First-principles data

We ran DFT-r2SCAN on tetragonal RhAl2 [I4/mmm] and found that its lattice constant a is 3.174 Å, its lattice constant c is 8.303 Å, its density is 6.229 g/cm³, its mean distance to the nearest neighbour is 2.607 Å and its mean distance from Rh to its 14 nearest neighbours is 2.800 Å.
When Ba substituting for Sr in SrSc2Te4 [P21/m] (1 in 4) is calculated with DFT-r2SCAN, the lattice constant a is 4.296 Å, the lattice constant b is 14.70 Å, the lattice constant c is 7.312 Å, the mean distance from the doped site to its 6 nearest neighbours is 3.428 Å and the change in volume per atom is 0.997 %.
We ran DFT-r2SCAN on rhombohedral SrAl2As2 [R-3m] and found that its lattice constant a is 4.046 Å and its lattice constant c is 26.23 Å.
When calcium-site lutetium (12-fold site) in trigonal Ca3Au2Zn2Sb4 [P-3m1] (1/9 substitution) is calculated with DFT-r2SCAN, the lattice constant a is 4.570 Å, the lattice constant c is 15.40 Å, the mean distance from the doped site to its 12 nearest neighbours is 3.401 Å and the change in volume per atom is -1.467 %.
When Os substituting for Ru (site 2 of 2) in RuCu3O6 [R-3] (1 in 4) is calculated with DFT-r2SCAN, the lattice constant a is 8.742 Å and the lattice constant c is 9.200 Å.
We ran DFT-r2SCAN on Fe substituting for Pd in KNaPdSe2 [Cmc21] (1 in 6) and found that its lattice constant a is 3.762 Å, its lattice constant b is 11.53 Å, its lattice constant c is 11.63 Å, its mean distance from the doped site to its 4 nearest neighbours is 2.519 Å and its change in volume per atom is 0.563 %.
When silicon-site molybdenum in cubic calcium metasilicate perovskite (1/8 substitution) is calculated with DFT-r2SCAN, the lattice constant a is 3.628 Å, the mean distance from the doped site to its 6 nearest neighbours is 1.951 Å and the change in volume per atom is 4.874 %.
When silicon-site ruthenium in cubic SiC2N4 [Pn-3m] (1/8 substitution) is calculated with DFT-r2SCAN, the lattice constant a is 6.695 Å, the mean distance from the doped site to its 4 nearest neighbours is 1.868 Å and the change in volume per atom is 2.431 %.
When orthorhombic LiZnCl3 [Cmc21] is calculated with r2SCAN+D3(BJ), the lattice constant a is 3.665 Å, the lattice constant b is 19.13 Å, the lattice constant c is 6.089 Å, the density is 2.780 g/cm³, the mean distance to the nearest neighbour is 2.290 Å and the mean spacing of the layers is 9.564 Å.
We ran DFT-r2SCAN on rhombohedral ScTi2VO6 [R3] and found that its lattice constant a is 5.150 Å and its lattice constant c is 13.93 Å.
We ran r2SCAN+rVV10 on CdI2-type zirconium ditelluride and found that its lattice constant a is 3.983 Å and its lattice constant c is 6.739 Å. As measured, it has a = 3.95 Å (CdI2 type).
We ran DFT-r2SCAN on lanthanum-site praseodymium in monoclinic LaAuS2 [C2/m] (1/9 substitution) and found that its lattice constant a is 7.520 Å, its lattice constant b is 4.592 Å, its lattice constant c is 7.128 Å, its mean distance from the doped site to its 6 nearest neighbours is 2.891 Å and its change in volume per atom is -0.366 %.
We ran DFT-r2SCAN on gallium-site silicon in tetragonal LaRh2GaGe [I4mm] (1/5 substitution) and found that its lattice constant a is 4.225 Å, its lattice constant c is 10.46 Å, its mean distance from the doped site to its 5 nearest neighbours is 2.444 Å and its change in volume per atom is -0.677 %.
We ran DFT-r2SCAN on manganese-site copper (next to 7 Al and 5 Mn) in rhombohedral Mn5Al8 (1/10 substitution) and found that its lattice constant a is 12.85 Å, its lattice constant c is 7.802 Å, its mean distance from the doped site to its 12 nearest neighbours is 2.703 Å and its change in volume per atom is -0.230 %.
We ran DFT-r2SCAN on cubic Co4B6O13 [I-43m] (remark: not the ground state) and found that its lattice constant a is 7.466 Å. In the lab, it shows a = 7.482 Å (diffraction).
We ran DFT-PBEsol on palladium-site silver in monoclinic Co3PdNi6 [P21/m] (1/4 substitution) and found that its lattice constant a is 7.874 Å, its lattice constant b is 3.499 Å, its lattice constant c is 7.916 Å, its mean distance from the doped site to its 12 nearest neighbours is 2.584 Å and its change in volume per atom is 0.363 %.
When tetragonal Rh3CoGa4 [P4/mmm] is calculated with DFT-r2SCAN, the lattice constant a is 2.970 Å, the lattice constant c is 11.92 Å, the density is 10.21 g/cm³, the mean distance to the nearest neighbour is 2.552 Å and the mean distance from Co to its 8 nearest neighbours is 2.500 Å.
When M'-gadolinium tantalate is calculated with DFT-PBEsol, the lattice constant a is 5.155 Å, the lattice constant b is 5.476 Å and the lattice constant c is 5.336 Å. Experimentally, GdTaO4 (P2/c) has a = 5.17 Å (on the paper's own axes).
We ran DFT-r2SCAN on cadmium-site scandium in cubic CdO (cadmium(II) oxide) [Fm-3m] (1/16 substitution) and found that its lattice constant a is 4.724 Å, its mean distance from the doped site to its 6 nearest neighbours is 2.183 Å and its change in volume per atom is -0.014 %.
When TiVRh2 [P4/mmm] is calculated with DFT-r2SCAN, the lattice constant a is 2.826 Å, the lattice constant c is 3.535 Å, the density is 8.960 g/cm³, the mean distance to the nearest neighbour is 2.668 Å, the mean distance from Ti to its 12 nearest neighbours is 2.720 Å and the mean distance from V to its 12 nearest neighbours is 2.720 Å.
We ran DFT-HSE06 on monoclinic Pb4SnSe4Te [Cm] and found that its lattice constant a is 7.602 Å, its lattice constant b is 4.389 Å, its lattice constant c is 18.11 Å, its density is 7.723 g/cm³, its mean distance to the nearest neighbour is 3.080 Å and its β of the conventional cell is 98.05 °.
When L10 TaIr is calculated with DFT-r2SCAN, the lattice constant a is 2.868 Å and the lattice constant c is 3.848 Å.
When boron-site germanium in monoclinic BaBOF3 [P21/c] (1/8 substitution) is calculated with DFT-HSE06, the lattice constant a is 4.724 Å, the lattice constant b is 15.98 Å, the lattice constant c is 4.424 Å, the mean distance from the doped site to its 4 nearest neighbours is 1.846 Å and the change in volume per atom is 3.902 %.
When silicon-site gallium (next to 3 Co and 6 Nb) in hexagonal Nb3Co3GeSi2 [P-6] (doped with 25% gallium) is calculated with DFT-PBEsol, the lattice constant a is 6.193 Å, the lattice constant c is 3.644 Å, the mean distance from the doped site to its 9 nearest neighbours is 2.547 Å and the change in volume per atom is 0.914 %.
We ran DFT-r2SCAN on CsTlTeSe2 [C2/m] and found that its lattice constant a is 14.87 Å, its lattice constant b is 5.424 Å, its lattice constant c is 11.81 Å, its density is 5.565 g/cm³, its mean distance to the nearest neighbour is 2.959 Å and its β of the conventional cell is 128.7 °.
We ran DFT-PBEsol on monoclinic Ge2STe [Cc] and found that its lattice constant a is 8.436 Å, its lattice constant b is 7.967 Å and its lattice constant c is 6.901 Å.
We ran DFT-r2SCAN on rhombohedral La2PtAl6Si4 [R-3m] and found that its lattice constant a is 4.192 Å, its lattice constant c is 53.15 Å, its density is 4.602 g/cm³, its mean distance to the nearest neighbour is 2.614 Å and its shortest distance between two atoms is 2.512 Å.
When indium-site lead (next to 2 As and 2 P) in orthorhombic InGa3P2As2 [Pmm2] (1/4 substitution) is calculated with DFT-r2SCAN, the lattice constant a is 4.019 Å, the lattice constant b is 8.043 Å, the lattice constant c is 11.44 Å, the mean distance from the doped site to its 4 nearest neighbours is 2.712 Å and the change in volume per atom is 1.534 %.
When oxygen-site selenium (site 2 of 3) in monoclinic BaWO4 (barium tungstate) [P21/m] (1/16 substitution) is calculated with DFT-r2SCAN, the lattice constant a is 4.546 Å, the lattice constant b is 5.614 Å, the lattice constant c is 7.765 Å, the mean distance from the doped site to its nearest neighbour is 2.393 Å and the change in volume per atom is 6.595 %.
When trigonal In2GaN3 [P31m] is calculated with DFT-r2SCAN, the lattice constant a is 5.935 Å and the lattice constant c is 5.562 Å.
We ran DFT-r2SCAN on SrSnF6 [R-3] and found that its lattice constant a is 6.150 Å and its lattice constant c is 15.17 Å.
When gallium-site zinc (2-fold site) in tetragonal FeGa5 [I4/mcm] (1/20 substitution) is calculated with DFT-PBEsol, the lattice constant a is 6.211 Å, the lattice constant c is 9.541 Å, the mean distance from the doped site to its 2 nearest neighbours is 2.441 Å and the change in volume per atom is -0.627 %.